DFT results

Compound; Space group; Case; experiment; Method; Remark; Result
ScSi2NbO8; I-4; neutral Nb vacancy, 48-atom cell; -; BEEF-vdW; -; "net magnetic moment of the simulation cell (spin only) 5 μ_B; largest atomic spin magnetic moment 0.735 μ_B"
cobalt(IV) oxide; -; point defect Ru_{Co} in a sheet, substituted fraction x = 1/12; -; r2SCAN+rVV10; -; work function 7.92 eV
monoclinic NiTiSi4; No. 12; neutral point defect Vac_{Ti}, 36-atom cell, chemical potentials of the pure elements; -; HSE06 hybrid DFT; doubtful: it includes the strain energy of another functional's geometry; formation energy 3.03 eV
AsP; C2/m; sheet, 1 layer; -; rVV10; -; cleavage energy Ecl 0.35 J m⁻²
alpha-cristobalite germanium oxide; No. 92; -; GeO2 (P42/mnm): volume = 9.26 Å³/atom (diffraction); HSE06 hybrid DFT; -; V/N 15.6 Å³ per atom
Ta8Nb; I4/mmm; (110) surface, 13.9 Å film; -; HSE06 hybrid DFT; -; work function 4.92 eV
Mg6Pt2Ag; P-3m1; (10-10) surface, 15.9 Å film; -; HSE06 hybrid DFT; -; calculated energy gap 0.00 eV
tetragonal lead ferrotantalate; No. 87; -; -; rMS-RPBEl; "not the ground state; doubtful"; electron band mass 0.92 m_0
tetragonal NbKRb2O4; No. 121; -; -; r2SCAN meta-GGA; -; "calculated width of the largest electronic gap close to EF 3.728 eV; calculated gap between the highest occupied and lowest unoccupied levels 3.728 eV"
tetragonal Al2Rh2Ca; No. 127; -; -; r2SCAN+rVV10; doubtful: it includes the strain energy of another functional's geometry; formation energy per atom -0.82 eV per atom
BaCrS2; P4/nmm; (001) surface, 9.0 Å film; -; GGA-PBEsol; -; "electronic DOS in a window of about ±0.2 eV centered on the Fermi energy 0.178 states/eV per atom; spin polarisation near the Fermi level 37.60 %; largest atomic spin magnetic moment 3.156 μ_B"
PbBa4At4; -; (001) thin film, about 11 Å thick, orientation given in the ordered crystal's axes, with chlorine in place of the outermost astatine; -; TASK; -; EA 0.32 eV
α-iron disilicide; -; (110) face, thickness t = 11.4 Å; -; HSE06 hybrid DFT; doubtful: it includes the strain energy of another functional's geometry; γ_surf 2.03 J m⁻²
monoclinic ordered ZnSiAs0.5P1.5; No. 5; -; -; mBEEF; doubtful: the cell isn't fully relaxed; energy relative to the composition-weighted average of ZnSiP2 and ZnSiAs2 in their I-42d forms 5.717 meV atom⁻¹
tetragonal InAgAu; No. 107; (100) face, thickness t = 10.7 Å; -; GGA-PBEsol; -; work function 4.46 eV
orthorhombic ordered Mg0.5Hg0.5S; No. 26; -; -; r2SCAN meta-GGA; -; "calculated width of the largest electronic gap close to EF 1.627 eV; calculated gap between the highest occupied and lowest unoccupied levels 1.627 eV"
trigonal Co2Ir2Ru; No. 164; (10-10) face, thickness t = 6.9 Å; -; r2SCAN meta-GGA; doubtful; calculated energy gap 0.00 eV
TiTaO4; P21/c; -; -; HSE12s; -; magnetization M 0.17 Bohr magnetons per atom
VGe2O6; C2/c; (001) surface, 5.2 Å film; -; GGA-PBEsol; -; EA 5.70 eV
TaW2; P21/m; -; -; N12; -; electronic DOS in a window of about ±0.4 eV centered on the Fermi energy 0.473 states/eV per atom
tetragonal Pd4Mn; No. 87; -; -; GGA-PBEsol; not the ground state; "elastic stiffness constant C13 161.8 GPa; elastic stiffness constant C33 215.5 GPa; elastic stiffness constant C44 93.08 GPa; largest atomic spin magnetic moment 3.983 μ_B; VRH Poisson's ratio 0.355; longitudinal sound speed in the polycrystalline material 4.845 km s⁻¹"
cubic Sr4LiB3N6; No. 229; neutral point defect Vac_{B}, 28-atom cell, chemical potentials of the pure elements; -; r2SCAN+D3(BJ)-ATM; -; formation energy 5.07 eV
monoclinic Pt2CoGe4; No. 12; (010) face, thickness t = 8.3 Å; -; GGA-PBEsol; -; work function 4.62 eV
Sc8BiSb5; I-4; Sn substituting for Sb (site 1 of 2), 1 in 10; -; MS2; doubtful: it includes the strain energy of another functional's geometry; energy of substitution 0.55 eV